Computed values

| Crystal | Space group | Case | lab value | Theory | Remark | Result |
|---|---|---|---|---|---|---|
| YLaSb2Te2 | P4mm | neutral missing Sb atom, 24 atoms per supercell, pure elements as reference | - | GGA-PBEsol | doubtful | E_f 1.3 eV |
| B20 RuSi | - | (001) surface plane, 16.6 Å slab | - | PBE0 | - | work function φ 4.8 eV |
| Mg2GeSiO6 | R3 | neutral missing Ge atom, 40 atoms per supercell, pure elements as reference | - | MACE-MPA-0 (machine-learned potential) | - | E_f 10.6 eV |
| Si3GeSn2 | Cm | (010) surface, 4.1 Å film, hydrogen-capped | - | r²SCAN | doubtful: it includes the strain energy of another functional's geometry | excess energy per unit surface area vs. the bulk and free H2 molecules 0.214 J/m² |
| Cu3Se2 | P-42_1m | (100) surface plane, 12.5 Å slab | - | MACE-MPA-0 (machine-learned potential) | - | surface energy σ 0.8 J/m² |
| SnPtS4 | C2/m | two-dimensional (2D) nanosheet, 1-layer-thick film | - | PBE+D3(BJ) | - | VBM depth below vacuum 6.1 eV |
| IrSn4 | Ccce | (110) surface, 8.5 Å film | - | PET-OMAD-S (machine-learned potential) | - | surface energy σ 0.8 J/m² |
| diamond-cubic Ge | Fd-3m | P substituting for Ge, 1 in 54 | - | r²SCAN | doubtful: it includes the strain energy of another functional's geometry | substitutional energy 0.4 eV |
| InGa3AlN5 | Cm | neutral missing Ga atom (site 1 of 3), 30 atoms per supercell, pure elements as reference | - | MACE-MPA-0 (machine-learned potential) | - | E_f 6.7 eV |
| monoclinic Ga2O3 | - | (100) surface plane, 17.9 Å slab | - | PBEsol+D3 | doubtful: it includes the strain energy of another functional's geometry | surface energy σ 0.9 J/m² |
| hexagonal GaTe | - | two-dimensional (2D) nanosheet, 3-layer-thick film | GaTe (C2/m): ionisation energy = 4.95 eV | rev-vdW-DF2 | - | VBM depth below vacuum 5.0 eV |
| orthorhombic PtSi | - | (010) surface plane, 5.4 Å slab | - | PET-OMat-S (machine-learned potential) | - | surface energy σ 1.4 J/m² |
| TaNb2CN2 | P3m1 | - | - | LDA | - | average DOS within approximately ±0.4 eV of the Fermi level 0.386 states/eV per atom |
| LaYSi | I4/mmm | neutral Y vacancy, 30-atom cell | - | GGA-PBEsol | - | average DOS within approximately ±0.4 eV of the Fermi level 0.990 states/eV per atom |
| WGe2 | I4/mmm | - | - | GGA-PBE | - | average DOS within approximately ±0.2 eV of the Fermi level 0.267 states/eV per atom; mean Fermi speed 4.579 10⁵ m/s |
| InBP2 | R3m | - | - | MACE-MPA-0 (machine-learned potential) | - | second-order elastic constant C44 23.90 GPa; Poisson's ratio ν_H in the Hill approximation 0.358; Vickers hardness (empirical model) 3.392 GPa; speed of sound (longitudinal, polycrystalline) 4.883 km/s; transverse sound velocity v_t of the polycrystalline aggregate 2.296 km/s; Debye temperature Θ_D from the average sound velocity 292.1 K |
| GaAl4As5 | Cm | Si substitutional on As (next to 3 Al and 1 Ga), on 1 of 15 sublattice sites | - | WC | - | calculated largest spacing between adjacent energy levels near the Fermi level 1.179 eV; calculated HOMO-LUMO gap 0.000 eV |
| CdCuAl4O8 | F-43m | - | - | GGA-PBEsol | - | volume per atom 10 Å3/atom |
| rock-salt YAs | Fm-3m | - | a = 5.786 Å (diffraction) | GGA-PBEsol | - | a 5.746 Å |
| Ba2Pd4PNSb2 | P4mm | - | - | LAK | doubtful: it includes the strain energy of another functional's geometry | mixing enthalpy with respect to P4mm BaPd2PSb and P4mm BaPd2NSb 19.09 meV atom⁻¹ |
| SrCuO2 | Cmcm | (001) surface plane, 4.0 Å slab | - | WC | - | VBM depth below vacuum 4.0 eV |
| HfZr2GeO8 | Pm | neutral interstitial Li atom, 24 atoms per supercell, pure elements as reference | - | MACE-MPA-0 (machine-learned potential) | - | E_f -2.2 eV |
| Cd3HgZnTe5 | Cm | (010) surface plane, 4.5 Å slab | - | GGA-PBEsol | - | VBM depth below vacuum 5.3 eV |
| TaRe | Cmmm | (100) surface, 11.0 Å film | - | LDA | - | work function φ 4.3 eV |